{"formula": "FrAg2CuTe2", "sg": "C2/m", "xc": "r²SCAN", "mh* (harmonic average over directions) [m_e]": 0.553}
{"formula": "barium iridium oxide Ba2IrO6", "sg": "P63mc", "case": "substitutional Fe impurity at the Ir site (Fe_Ir), 1 in 4", "xc": "HSE12", "DOS within ~0.4 eV of EF [states/eV per atom]": 0.190, "spin polarization near EF [%]": -37.20, "net μ_spin per cell [μB]": 5.39, "largest local spin magnetic moment μ_spin [μB]": 2.234}
{"formula": "Hf4SSe7", "sg": "Pm", "case": "neutral Hf interstitial, 24-atom cell, from the pure elements", "xc": "HSE06+D3(BJ)", "remark": "doubtful: it includes the strain energy of another functional's geometry", "defect formation enthalpy ΔHf [eV]": -0.92}
{"formula": "K6AsBi", "sg": "P-6m2", "case": "(11-20) surface, 5.9 Å film", "xc": "WC", "calculated direct gap Eg,dir [eV]": 0.407}
{"formula": "full-Heusler Co2FeSi", "case": "substitutional Pb impurity at the Si site (Pb_Si), 1 in 8", "xc": "PET-OMat-S (machine-learned potential)", "substitution energy E_sub [eV]": 3.38}
{"formula": "Ga8N3P3Sb2", "sg": "P1", "case": "Si substituting for N (site 3 of 3), 1 in 6", "xc": "r²SCAN", "average distance from the impurity site to the 4 nearest atoms [Å]": 2.402, "lattice volume change on a per-atom basis [%]": 0.467}
{"formula": "aluminum indium arsenide Al2InAs3", "sg": "Cmc21", "xc": "HSE06", "electron effective mass [m_e]": 0.10}
{"formula": "C2 Si1 Ta4", "sg": "Cmcm", "case": "neutral vacant Ta site (Vac_Ta) (4-fold site), 42-atom cell", "xc": "PBEsol", "DOS within ~0.4 eV of EF [states/eV per atom]": 0.355}
{"formula": "Y4PdCu2Zn intermetallic", "sg": "R-3m", "xc": "r²SCAN", "average volume per atom [Å³/atom]": 21.4}
{"formula": "VMnIr2 intermetallic", "sg": "P4/mmm", "case": "neutral vacant Mn site (Va_Mn), 32-atom cell", "xc": "PBEsol+DMFT", "remark": "doubtful: the cell, or its vacuum, may be too small for this result", "largest long-lived d-shell local moment in the paramagnetic state [μB]": 2.765, "largest instantaneous d-electron local moment [μB]": 3.143}
{"formula": "MgCo4Ga3", "sg": "R-3m", "xc": "HSE06", "calculated bandgap [eV]": 0.00}
{"formula": "Hg1 Si1 Te4 Tl2", "sg": "I-42m", "case": "neutral vacant Hg site (Vac_Hg), 32-atom cell, from the pure elements", "xc": "r²SCAN", "defect formation enthalpy ΔHf [eV]": 1.76}
{"formula": "La3SeS2", "sg": "P-3m1", "case": "neutral S vacancy, 24-atom cell, from the pure elements", "xc": "TM", "remark": "doubtful: it includes the strain energy of another functional's geometry", "defect formation enthalpy ΔHf [eV]": 4.97}
{"formula": "MgRhPdZn intermetallic", "sg": "F-43m", "case": "substitutional Cd impurity at the Mg site (Cd_Mg), 1 in 8", "xc": "PET-OMAD-S (machine-learned potential)", "substitution energy E_sub [eV]": 0.83}
{"formula": "Ge2BiInTe5", "sg": "P3m1", "case": "Pb substituting for In, 1 in 4", "xc": "mTASK", "DOS within ~0.4 eV of EF [states/eV per atom]": 0.165}
{"formula": "Bi3Te4", "sg": "R-3m", "case": "sheet, 1 layer", "xc": "r²SCAN+D3(BJ)", "energy of cleavage [J/m²]": 0.34}
{"formula": "Cl1 I1 Rb1", "sg": "P-1", "case": "substitutional Ca impurity at the Rb site (Ca_Rb), 1 in 10", "xc": "PBEsol", "calculated largest Eg near the Fermi energy [eV]": 0.870, "calculated energy separation between the highest filled and lowest empty states [eV]": 0.493}
{"formula": "calcium tantalum oxide Ca2Ta2O7", "sg": "C2/m", "case": "(1 1 0) slab, 10.9 Å film", "xc": "AM05", "calculated direct gap Eg,dir [eV]": 4.263}
{"formula": "Al1 Cs2 F1 H4", "sg": "P4/mmm", "xc": "LDA", "isotropic shear modulus μ (Hill approximation) [GPa]": 18.82, "E_Hill [GPa]": 46.37, "elastic modulus C11 [GPa]": 54.09, "elastic modulus C12 [GPa]": 1.39, "elastic modulus C13 [GPa]": 20.38, "elastic modulus C33 [GPa]": 84.02}
{"formula": "Sc4Co3Ga", "sg": "P4/mmm", "xc": "PBEsol", "DOS within ~0.4 eV of EF [states/eV per atom]": 0.568, "spin polarization near EF [%]": 8.47, "largest local spin magnetic moment μ_spin [μB]": 0.366}
{"formula": "ScCoPdZn intermetallic", "sg": "F-43m", "xc": "r²SCAN+rVV10", "DOS within ~0.4 eV of EF [states/eV per atom]": 0.452}
{"formula": "yttrium manganese nickel germanide YMnNiGe2", "sg": "I-4m2", "case": "(1 0 0) slab, 6.0 Å film", "xc": "PBEsol", "remark": "doubtful", "spin polarization near EF [%]": -13.33}
{"formula": "Ag3Cu2 intermetallic", "sg": "P4/nmm", "case": "(1 0 1) slab, 5.6 Å film", "xc": "AM05", "DOS within ~0.2 eV of EF [states/eV per atom]": 0.281}
{"formula": "Ge1 Ir2 La1 Si1", "sg": "I4mm", "xc": "PBEsol", "bulk modulus B [GPa]": 155}
{"formula": "CrPt", "sg": "P4/mmm", "xc": "r²SCAN", "remark": "not the ground state", "net magnetization [Bohr magnetons per atom]": 1.34}
{"formula": "As5 Ga4 In2 P1", "sg": "P3m1", "case": "neutral vacant Ga site (Vac_Ga) (site 4 of 4), 36-atom cell, from the pure elements", "xc": "optB88-vdW", "remark": "doubtful: it includes the strain energy of another functional's geometry", "defect formation enthalpy ΔHf [eV]": 1.36}
{"formula": "Hf4CuGa intermetallic", "sg": "P4/mcc", "case": "neutral B interstitial defect (B_i), 24-atom cell, from the pure elements", "xc": "r²SCAN+SOC", "remark": "doubtful: it includes the strain energy of another functional's geometry", "defect formation enthalpy ΔHf [eV]": 0.11}
{"formula": "ZnSeO3", "sg": "Pnma", "xc": "r²SCAN", "unit cell dimension a [Å]": 5.929, "lattice constant b [Å]": 7.660, "length of lattice vector c [Å]": 5.046, "lab value": "a = 5.921, b = 7.665, c = 5.038 Å (295 K, powder XRD, on the paper's own axes)"}
{"formula": "thallium zirconium selenide Tl2ZrSe3", "sg": "P21/m", "xc": "HSE06", "unit cell dimension a [Å]": 8.199, "lattice constant b [Å]": 3.945, "length of lattice vector c [Å]": 10.97, "density [g/cm^3]": 6.949, "mean NN distance [Å]": 2.798, "conventional-cell β [degrees]": 96.88}
{"formula": "ScNi2Au intermetallic", "sg": "P4/mmm", "case": "neutral Sc-on-Au antisite defect (Sc_Au), 32-atom cell, from the pure elements", "xc": "r²SCAN+rVV10", "defect formation enthalpy ΔHf [eV]": 1.15}
{"formula": "Ta2W5 intermetallic", "sg": "R-3m", "case": "(0001) slab, 6.4 Å film", "xc": "r²SCAN+SOC", "DOS within ~0.2 eV of EF [states/eV per atom]": 0.947}
{"formula": "Ag1 Bi1 P2 S6", "sg": "P-1", "case": "substitutional Zr impurity at the Bi site (Zr_Bi), 1 in 4", "xc": "r²SCAN", "net μ_spin per cell [μB]": 1, "largest local spin magnetic moment μ_spin [μB]": 0.517}